PBEsol gives ordered Mg0.25Hg0.25Zn0.5S (R3m) (-2.4% (0001) biaxial strain) a minimum optical phonon frequency ω_min at the Γ point (imaginary modes negative) of 29.59 cm-1.
r²SCAN predicts that antifluorite Li2O (remark: without LO-TO splitting) has a top zone-centre optical mode of 546 cm-1. Measurements on it find a highest zone-centre phonon of 520 cm⁻¹ (antifluorite, powder, Raman spectroscopy).
AM05 predicts that A15 RhNb3 (biaxially strained by +1.5% in the (001) plane, cell otherwise fixed) has an average DOS within approximately ±0.2 eV of the Fermi level of 0.772 states/eV per atom, an energy relative to the unstrained structure of 11.88 meV atom⁻¹ and a mean in-plane stress σ_∥ (positive = tensile) of 7.462 GPa.
PBEsol predicts that AgLiPd2Zr2 (Amm2) (remark: without LO-TO splitting) has a top zone-centre optical mode of 455 cm-1.
HSE06 predicts that CaZnRuSi2 (I-4m2) has an enthalpy of formation of -0.46 eV atom⁻¹.
r2SCAN+rVV10+SOC predicts that SnLi2I6 (R-3) has a hole conductivity effective mass (directional harmonic mean) of 0.618 m_e.
r²SCAN predicts that Pt2Nb (Immm) (under uniaxial strain of +3% in the [010] direction) has a lattice parameter a of 2.779 Å, a cell parameter along the b axis of 4.090 Å, a unit cell dimension c of 8.416 Å, a density of 16.77 g/cm^3, a mean nearest-neighbor separation of 2.779 Å and a shortest Nb–neighbor distance in the first coordination shell of 2.779 Å. Measurements on Pt2Nb (Immm) find a = 2.801, b = 3.951, c = 8.459 Å (diffraction, on the paper's own axes).
r²SCAN predicts that NiWP (P-62m) (remark: doubtful: the average over energy may be far from the value at the Fermi level itself, and can even change the other way) has an average DOS within approximately ±0.2 eV of the Fermi level of 0.671 states/eV per atom.
r²SCAN gives MoLaO4 (C2/c) an atomic volume of 13.8 Å3/atom.
PBEsol predicts that GeNbSi2C3Sn (Cm) (on the lattice of GePbSi2C3Sn) has an average DOS within approximately ±0.2 eV of the Fermi level of 0.478 states/eV per atom.
PBEsol predicts that Pd2Au3NiCr2 (Fmmm) has a density of 13.59 g/cm^3, a mean nearest-neighbor separation of 2.735 Å, a lattice parameter a of 7.736 Å, a cell parameter along the b axis of 7.738 Å, a unit cell dimension c of 7.892 Å and a mean nearest-neighbour (NN) distance of gold for a coordination number of 12 of 2.754 Å.
r2SCAN+rVV10 predicts that Mg5SrAs4 (P-3m1) has a hole conductivity effective mass (directional harmonic mean) of 0.266 m_e.